Computed values

- NbPt4S6Se4 in P3m1, uniaxially strained by +2.4% along [11-20]: SCAN+rVV10 density of states within about 0.4 eV of the Fermi level 0.203 states/eV per atom
- Ag8Co in I4/mmm: r2SCAN meta-GGA (remark: not the ground state) density of states within about 0.2 eV of the Fermi level 0.285 states/eV per atom, spin polarisation near the Fermi level -13.63 %, shear modulus (Hill average) 32.79 GPa, Young's modulus (Hill average) 89.23 GPa, elastic constant C11 161.8 GPa, elastic constant C12 62.72 GPa
- Al2GeSe in I-42d, -2.4% biaxial strain in the (001) plane: HSE06 hybrid DFT strain normal to the (001) plane 2.132 %
- Ti3Cu4 in I4/mmm, (001) plane strained biaxially by -1.2%: PBEsol+SOC net magnetic moment 0.06 μB/atom
- AgAuZnSiS4 in I-4, (001) plane strained biaxially by +2%: HSE06 hybrid DFT lattice constant a 5.405 Å, lattice constant c 11.56 Å, density 5.179 g/cm³, mean distance to the nearest neighbour 2.276 Å, shortest distance from S to its first shell of neighbours 2.146 Å, longest distance from S to its first shell of neighbours 2.551 Å
- Cd2Ge3O8 in C2/m: DFT-LDA mean electron effective mass 0.23 m_e
- NaAu3MnTe4 in P-43m: SevenNet-0 (machine-learned potential) formation energy -0.26 eV/atom
- Mn2PtPdNi2 in P4/mmm: PBEsol+SOC calculated band gap 0.00 eV
- MnCo3 in P-6m2, at the lattice parameters of WCo3: r2SCAN+SOC net magnetic moment 2.22 μB/atom; vs measured: unstrained Co0.75Mn0.25 (alloy, Fm-3m): saturation moment per atom = 0.5 μB (magnetisation)
- ScSb3Se4Te2, atomically thin sheet, uniaxial strain εyy = +2%, y in-plane and ⊥ shortest lattice vector: LAK (remark: doubtful) ionization energy 5.81 eV
- Ta5Re3 in P4/mmm: PET-OMat-S (machine-learned potential) bulk modulus 254 GPa
- Lu2S2Te in P-3m1: GGA-PBEsol shear modulus (Hill average) 25.23 GPa, Young's modulus (Hill average) 67.56 GPa, elastic constant C11 95.67 GPa, elastic constant C12 61.57 GPa, elastic constant C13 52.73 GPa
- C8H5ClN4 in P-1, external pressure of 1.5 GPa: HSE06+D3(BJ) mean electron effective mass 1.70 m_e
- Pt3CuNiAl3 in I4mm, (100) plane strained biaxially by -1%: EAM (force field) volume 14.1 Å³/atom
- Mo2Re2S5Te3 in P3m1: r2SCAN meta-GGA density of states within about 0.4 eV of the Fermi level 0.411 states/eV per atom
- YCrB4 in Cmmm: vdW-DF-cx density of states within about 0.4 eV of the Fermi level 0.215 states/eV per atom
- Ga4TaNb3O16 in C2, uniaxially strained by -2.4% along [001]: HSE06 hybrid DFT calculated smallest direct gap 4.962 eV, energy relative to the unstrained cell 5.774 meV/atom, uniaxial stress, positive in tension -7.056 GPa
- CN in Pnnm, external pressure of 16 GPa: rSCAN (remark: doubtful: the k-points may have missed a band edge, or a crossing of bands) mean electron effective mass 0.97 m_e
- PtTe2 in P63mc: DFT-LDA density of states within about 0.2 eV of the Fermi level 0.355 states/eV per atom
- antiperovskite Sc3InN: rev-vdW-DF2 formation energy -1.25 eV/atom
- Pb3STeSe in C2/m: r2SCAN+rVV10 volume 29.6 Å³/atom
- SnGe3Se3Te in Pm, +1.12% shear strain between [010] and [100]: DFT-LDA (remark: doubtful: the gap is so narrow that the bands may be inverted) mean electron effective mass 0.18 m_e
- Ga3AlPSb3 in R3m: HSE06 hybrid DFT (remark: doubtful: it includes the strain energy of another functional's geometry) formation energy -0.27 eV/atom
- PtCo3Al4 in P4/mmm: HSE06 hybrid DFT (remark: doubtful: it includes the strain energy of another functional's geometry) formation energy -0.61 eV/atom
- ZnV2O4 in I41/amd: WC density of states within about 0.4 eV of the Fermi level 0.612 states/eV per atom, largest spin moment on one atom 1.506 μB; vs measured: ordered moment = 0.65 μB (for V, 1.8 K, neutron powder diffraction)
- Cd2Pb3S3Se2 in Imm2: HSE06 hybrid DFT calculated smallest direct gap 1.631 eV
- ordered PuIn0.5Ga0.5 in P4/mmm: PBEsol+SOC net magnetic moment 0.00 μB/atom
- Cr2AlInSe6 in Cm, FM: r2SCAN+rVV10 lattice constant a 19.19 Å, lattice constant b 3.845 Å, lattice constant c 6.285 Å, density 5.155 g/cm³, mean distance to the nearest neighbour 2.481 Å, β of the conventional cell 91.34 °
- SrMn2N3 in Cmcm: PET-OMat-S (machine-learned potential) lowest optical phonon at the zone centre (negative if imaginary) -57.66 cm⁻¹
- In5P2AsSb2 in I-4m2: mTASK mean electron effective mass 0.04 m_e
- Fe3Pd in Cmmm: GGA-PBEsol orbital moment of the most magnetic element 0.061 μB
- B8P6SbAs in Amm2, uniaxially strained by -1.2% along [001]: GW (G0W0@r2SCAN) calculated band gap 1.71 eV